When LiNi2 (Imma) is calculated with PBEsol+SOC, the theoretical bandgap is 0.00 eV.

We ran r²SCANh on In5AlP4Sb2 (P3m1) and found that its theoretical bandgap is 0.18 eV.

We ran DFT-HSE06 on HfZr3Ni2Ge2Si2 (Cm) and found that its theoretical bandgap is 0.00 eV.

We ran DFT-HSE06 on B11 TiAu (P4/nmm) (+1.6% uniaxial deformation along [001]) and found that its theoretical bandgap is 0.00 eV.

When AlSiGe2C3N (Pm) is calculated with DFT-HSE06, the theoretical bandgap is 3.08 eV.

When ScInS2 (R3m) is calculated with DFT-r2SCAN, the theoretical bandgap is 0.52 eV.

When C8H4N2O2 (P21/c) is calculated with GW (G0W0@r²SCAN), the theoretical bandgap is 5.73 eV.

In experiments on AlGaO3 (alloy, R-3c), the band gap is 6.45 eV (film, XPS energy-loss onset). When AlGaO3 (C2/c) (-1.6% (001) biaxial strain) is calculated with DFT-HSE06, the theoretical bandgap is 5.03 eV.

We ran DFT-r2SCAN on Sc3CoGa3Ge2 (P-62m) (-1.5% uniaxial deformation along [1-100]) and found that its theoretical bandgap is 0.00 eV.

We ran DFT (LDA) on Ni5In2Bi (I4/mmm) and found that its theoretical bandgap is 0.00 eV.

We ran r²SCAN+rVV10 on BaSn2O3 (C2/c) and found that its theoretical bandgap is 1.32 eV.

In the lab, Cd0.5Zn0.5S0.5Se0.5 (wurtzite, P63mc) shows a band gap of 2.45 eV (film, 300 K, optical transmission). When CdZnSSe (R3m) is calculated with HSE06@PBE, the theoretical bandgap is 2.13 eV.

We ran GLLB-SC on Ag3AsS4 (silver thioarsenate) (Pmn21) and found that its theoretical bandgap is 1.47 eV.

In experiments on unstrained Ar (Fm-3m), the band gap is 14.2 eV (exciton series limit in absorption and reflection). We ran HSE06+D3 on fcc argon (Fm-3m) (+1.6% biaxial strain parallel to (111), zero out-of-plane strain) and found that its theoretical bandgap is 10.16 eV.

When Mn3Pt (cubic L1_2, Pm-3m) is measured, the band gap is 0 eV (metallic, no gap). We ran DFT (LDA) on Mn3Pt (Pm-3m) (120° magnetically ordered state) and found that its theoretical bandgap is 0.00 eV.

We ran DFT-HSE06 on MnTiF6 (manganese hexafluorotitanate) (P-1) and found that its theoretical bandgap is 3.48 eV.

We ran optB86b-vdW on In2AsAl2P5 (I-4m2) and found that its theoretical bandgap is 0.00 eV.

When ordered TiTe1.25S0.75 (Cm) is calculated with HISS+SOC, the theoretical bandgap is 0.00 eV.

When Pb4SnSe2Te3 (R3m) is calculated with HSEsol, the theoretical bandgap is 0.66 eV.

When C6H10O3 (P32) is calculated with GW (G0W0@HSE06), the theoretical bandgap is 8.69 eV.

In the lab, unstrained Zn3P2 (tetragonal, P42/nmc) shows a band gap of 1.5 eV (direct). When α-zinc phosphide (+2.4% uniaxial deformation along [001]) is calculated with DFT-PBEsol, the theoretical bandgap is 0.23 eV.

When MgPb3S3Se (R3m) is calculated with AM05, the theoretical bandgap is 0.24 eV.

When Pb4SnSe5 (R-3m) (at 1.5 GPa) is calculated with GW (G0W0@r²SCAN), the theoretical bandgap is 0.28 eV.

We ran DFT-HSE06 on Na2UO4 (sodium monouranate) (I4/mmm) and found that its theoretical bandgap is 4.10 eV.

Experimentally, TaPt (phase not stated) has a band gap of 0 eV (a metal, no gap). When TaPt (Pm-3m) is calculated with DFT-PBEsol, the theoretical bandgap is 0.00 eV.

We ran DFT-HSE06 on ZrSnPt2Se8 (P1) (-1% biaxial strain in the (001) plane) and found that its theoretical bandgap is 1.03 eV.

When Al5GaN5As (P1) (-2.4% (001) biaxial strain) is calculated with DD-PBE0, the theoretical bandgap is 2.25 eV.

We ran DFT-r2SCAN on Ti4CoNiAl5 (Pm) (-3% (010) biaxial strain) and found that its theoretical bandgap is 0.00 eV.

When Cd6ZnS2Se5 (R3m) (-3.6% biaxial strain in the (0001) plane) is calculated with DFT-HSE06, the theoretical bandgap is 1.47 eV.

When MnFe2SiGe (Pmma) is calculated with HSEsol, the theoretical bandgap is 0.00 eV.

We ran GW (G0W0@r²SCAN) on ordered Ba0.5Ca0.5Sc2O4 (F-43m) and found that its theoretical bandgap is 5.59 eV.

As measured, unstrained In2Se3 (α) has a band gap of 1.2 eV. We ran rev-vdW-DF2 on In2Se3 (indium(III) selenide) (R-3m) (with the lattice vectors of In2S3) and found that its theoretical bandgap is 0.00 eV.